Calculated properties

When Ga3AlO6 (R-3) is calculated with r²SCAN, the minimum direct band gap in r2SCAN (starting point of the model) is 4.07 eV. Experiment gives Al0.5Ga1.5O3 (alloy, monoclinic beta, C2/m) a band gap of 5.15 eV (film, XPS energy loss onset).